Lattice constant a, by material and method

Pu3Si2 (P4/mbm): calculated: DFT-PBEsol 7.319 Å | measured: 7.506 Å (tetragonal); 7.483 Å (X-ray diffraction)
ThCr2Si2-type SrCo2Si2: calculated: DFT-PBEsol 3.899 Å; DFT-r2SCAN 3.904 Å | measured: 3.974 Å (powder X-ray diffraction)
Sr3GeN3 (R-3): calculated: DFT-r2SCAN 9.676 Å | measured: 9.665 Å (single crystal, single-crystal X-ray diffraction)
L12 Fe3Pt: calculated: DFT-PBE 3.736 Å; DFT-r2SCAN 3.745 Å; DFT-HSE06 3.779 Å; DFT (LDA) 3.56 Å; rVV10 3.756 Å; PBE0 3.777 Å; B3LYP 3.816 Å; DFT-PBEsol 3.672 Å | measured: 3.73 Å (L1_2 cubic); 3.727 Å (Cu3Au type (L1_2)); 3.76 Å (cP4); 3.75 Å (L1_2)
Ho2O2S (P-3m1): calculated: DFT-PBEsol 3.745 Å | measured: 3.781 Å (powder XRD); 3.782 Å (La2O3 type)
ErAl3B4O12 (R32): calculated: DFT-PBEsol 9.3 Å | measured: 9.283 Å (296 K, diffraction)
Pd4S (P-421c): calculated: DFT-PBE 5.183 Å; DFT-r2SCAN 5.15 Å; DFT-PBEsol 5.1 Å; DFT (LDA) 5.069 Å | measured: 5.115 Å (tetragonal, Pd4Se type)
CaTiO3 (Pm-3m): calculated: DFT-PBE 3.888 Å | measured: 3.897 Å (cubic perovskite, high-temperature phase, above 1634 K); 3.81 Å (perovskite (E2_1), indexed as cubic perovskite type); 3.85 Å (cubic perovskite, pseudocubic)
tetragonal SrBi2Ta2O9: calculated: DFT-r2SCAN 3.911 Å | measured: 3.927 Å (diffraction)
ThFe3 (R-3m): calculated: DFT-PBEsol 5.041 Å | measured: 5.22 Å (PuNi3 type); 5.18 Å (PuNi3 type); 5.21 Å (hexagonal); 5.181 Å (diffraction)
NaAlSi (P4/nmm): calculated: DFT-PBE 4.133 Å; DFT (LDA) 4.069 Å; DFT-r2SCAN 4.107 Å; DFT-PBEsol 4.106 Å | measured: 4.119 Å (polycrystal); 4.135 Å (diffraction)
tetragonal AgGaS2: calculated: B3LYP 5.863 Å; revTPSS 5.779 Å; BEEF-vdW 5.866 Å; DFT-HSE06 5.766 Å; DFT-PBE 5.774 Å; DFT-PBEsol 5.652 Å; PBE0 5.766 Å; DFT (LDA) 5.59 Å | measured: 5.742 Å (single crystal); 5.755 Å (chalcopyrite, 298 K); 5.757 Å (X-ray diffraction); 5.74 Å (powder XRD)
Ta5Sb4 (I4/m): calculated: DFT-PBEsol 10.23 Å; DFT-r2SCAN 10.31 Å | measured: 10.236 Å (293 K, diffraction); 10.248 Å (Ti5Te4 type)
YbNi4As2 (P42/mnm): calculated: DFT-r2SCAN 7.209 Å | measured: 7.204 Å (powder X-ray diffraction)
xifengite (Fe5Si3): calculated: DFT-PBE 6.7 Å; DFT-PBEsol 6.612 Å; DFT-r2SCAN 6.707 Å | measured: 6.755 Å (Mn5Si3 type); 6.75 Å (D8_8 type); 6.752 Å (hexagonal Mn5Si3-type, 300 K, powder x-ray diffraction)
fluorite-type LuH2 (Fm-3m): calculated: DFT-PBE 5.017 Å; rVV10 5.04 Å; DFT (LDA) 4.909 Å; DFT-HSE06 5.026 Å; revPBE 5.053 Å; r2SCAN+D4 4.967 Å; OFR2 4.963 Å; DFT-PBEsol 4.963 Å | measured: 5.033 Å (fluorite type); 5.034 Å (fluorite, 298 K); 5.032 Å (cubic fluorite, powder XRD); 5.036 Å (face-centred cubic (fluorite type), powder, X-ray diffraction refinement)